Simulation summary

PET-OMAD-S (machine-learned potential) predicts that Sn2S3Te [R-3m] (+2% uniaxial strain along [11-20]) has a V/N of 25.4 Å3/atom.
DFT-PBE gives wolframite-type ScTaO$_{4}$ a formation enthalpy of -3.19 eV/atom.
RPBE predicts that Ba$_{2}$ZrTiO$_{6}$ [P4/mmm] has a calculated E$_{gap}$ of 1.92 eV. As measured, Ba2ZrTiO6 (alloy, Pm-3m) has a band gap of 3.3 eV (diffuse reflectance).
DFT (LDA) predicts that ordered NiP$_{0.5}$As$_{0.5}$ [P$\bar{6}$m2] (+3% equibiaxial strain in (0001)) has an electronic density of states near the Fermi level (within about 0.2 eV) of 0.572 states/eV per atom, an E$_{strain}$ of 19.86 meV/atom and a mean in-plane stress σ$_{∥}$ (positive = tensile) of 7.931 GPa.
DFT-PBEsol gives ZrSe$_{2}$ [Fm$\bar{3}$m] a crystal density of 5.993 g/cm³, an average nearest-neighbour interatomic distance of 2.820 Å, an a-axis lattice constant of 6.512 Å and an average Se-site bond length (4 nearest neighbors) of 2.820 Å. In the lab, ZrSe2 (P-3m1) shows a density of 5.47 g/cm³.
DFT-PBEsol gives ilmenite-type CoMnO$_{3}$ a magnetic moment per atom of 0.00 Bohr magnetons per atom. In experiments on it, the saturation moment per atom is 0.14 μB (ilmenite, approximate, per formula unit).
DFT-r2SCAN gives CaB$_{6}$ [Pm$\bar{3}$m] (constrained to the LaB$_{6}$ lattice) a longitudinal sound velocity v$_{l}$ (polycrystalline) of 10.52 km s⁻¹, an isotropic aggregate V$_{S}$ of 6.097 km s⁻¹ and a θ$_{D}$ from the mean sound velocity of 928.0 K. In the lab, unstrained CaB6 (Pm-3m) shows a Debye temperature of 1085 K.
DFT-PBEsol gives WCrO$_{6}$ [P2$_{1}$] ([001]–[100] shear strain: +3.6%) an average nearest-neighbour interatomic distance of 1.714 Å, a min. W–1NN distance of 1.783 Å and a maximum distance from W to its first-shell neighbors of 2.141 Å.